Calculated properties

We ran RS-DDH on CdGa2Se4 (space group P-42m) and found that its theoretical E_g (direct) is 2.082 eV. Experiment gives CdGa2Se4 (I-4) a smallest direct gap of 2.43 eV (direct, optical absorption). We ran DD-RSH-CAM on BCl (space group P42/nmc) (at 0.5 GPa) and found that its theoretical E_g (direct) is 6.082 eV. We ran r²SCAN on Mg3Zn3S2Te3Se (space group Cm) (-1% uniaxial strain along [010]) and found that its theoretical E_g (direct) is 1.983 eV. When RbIrTe2 (space group P63/mmc) (on the lattice of CsIrTe2) is calculated with GGA-PBEsol, the theoretical E_g (direct) is 0.796 eV. When InGaAl4N6 (space group P3m1) is calculated with HLE17, the theoretical E_g (direct) is 1.765 eV. We ran RS-DDH on Pb3CdSnS5 (space group R3m) and found that its theoretical E_g (direct) is 0.644 eV. We ran HSE on InGaSSe (space group C2/m) and found that its theoretical E_g (direct) is 2.260 eV. We ran PBEsol+SOC on Ba2NH (space group P-3m1) and found that its theoretical E_g (direct) is 1.421 eV. We ran LDA on Ca2PCl (space group R-3m) and found that its theoretical E_g (direct) is 1.405 eV. We ran HISS+SOC on TiPt2S3Se3 (space group Cm) (on the lattice of HfPt2S3Se3) and found that its theoretical E_g (direct) is 1.547 eV. We ran HSE on Cd4S3Se (space group Pmm2) and found that its theoretical E_g (direct) is 1.840 eV. When In3AlP3Sb (space group R3m) (+1.12% shear strain between [0001] and [11-20]) is calculated with HSE, the theoretical E_g (direct) is 0.158 eV. We ran MN12-SX on Tl2HgSiSe4 (space group I-42m) (+3% biaxial strain in the (100) plane, other dimensions held) and found that its theoretical E_g (direct) is 1.958 eV. We ran GW (G₀W₀@PBE) on BeZnS2 (space group P-4m2) and found that its theoretical E_g (direct) is 4.412 eV. We ran HSE on Ga2AlN3 (space group I-4m2) (+1.6% uniaxial strain along [110]) and found that its theoretical E_g (direct) is 3.681 eV. In experiments on Ga2AlN3 (alloy, P63mc), the band gap is 4.09 eV (film, photoluminescence peak). We ran LDA on Hg2CdZnTe4 (space group I-4) (remark: doubtful: the gap is so narrow that the bands may be crossed or inverted) and found that its theoretical E_g (direct) is 0.114 eV. We ran evGW0@r2SCAN on MgSc2GeO6 (space group R3) and found that its theoretical E_g (direct) is 7.216 eV. We ran LDA on AlTe (space group R3m) and found that its theoretical E_g (direct) is 1.477 eV. When RbKBr2 (space group R-3m) is calculated with GW (G₀W₀@r2SCAN), the theoretical E_g (direct) is 7.168 eV. We ran r²SCAN on AgGaTe2 (space group I-42d) (+3.6% shear strain between [100] and [001]) and found that its theoretical E_g (direct) is 0.696 eV. Measurements on unstrained AgGaTe2 (chalcopyrite, I-42d) find a band gap of 1.32 eV (direct). When FrLaO2 (space group P63/mmc) is calculated with HSE, the theoretical E_g (direct) is 4.132 eV, the VRH shear modulus G is 29.73 GPa, the E_Hill is 78.07 GPa, the C11 is 153.5 GPa, the C12 is 57.58 GPa and the C13 is 29.00 GPa. When 2H-MoTe2 (space group P63/mmc) is calculated with r2SCAN0, the theoretical E_g (direct) is 2.181 eV. Measurements on it find a smallest direct gap of 1.06 eV (roughly, as the A exciton's energy, at an unstated temperature, by spectroscopic ellipsometry, on exfoliated multilayer flakes). We ran HSE on NaAg2BiBr3Cl3 (space group P1) and found that its theoretical E_g (direct) is 3.727 eV. When TlBiS2 (space group R-3m) (at 2 GPa) is calculated with r2SCANh, the theoretical E_g (direct) is 0.918 eV. In the lab, TlBiS2 (R-3m) at ambient pressure shows a band gap of 0.4 eV. When SnSi3O8 (space group P2/m) is calculated with MGGAC, the theoretical E_g (direct) is 4.494 eV. When B2 SrTe is calculated with LDA, the theoretical E_g (direct) is 0.350 eV. Experiment gives SrTe (Fm-3m) a smallest direct gap of 3.6 eV (optical spectroscopy). We ran revTPSS on Cs3AuBr2 (space group I4/mmm) (on the lattice of Cs3AuI2) and found that its theoretical E_g (direct) is 3.112 eV. When C2H3AgClN (space group P21/m) is calculated with HSE06+D3(BJ), the theoretical E_g (direct) is 4.515 eV. We ran MS2 on Mg3ZnO4 (space group Pm-3m) and found that its theoretical E_g (direct) is 3.773 eV. When CaGeO3 perovskite (space group Pnma) (+1% uniaxial strain along [001], other dimensions held) is calculated with HSE, the theoretical E_g (direct) is 3.837 eV. We ran GGA-PBEsol on fluorite-type SrCl2 (space group Fm-3m) (-1.2% biaxial strain in the (111) plane) and found that its theoretical E_g (direct) is 5.335 eV. Experiment gives unstrained SrCl2 (Fm-3m) a band gap of 7.5 eV. When CsIBr2 (space group P63/mmc) is calculated with LDA (VWN), the theoretical E_g (direct) is 1.921 eV.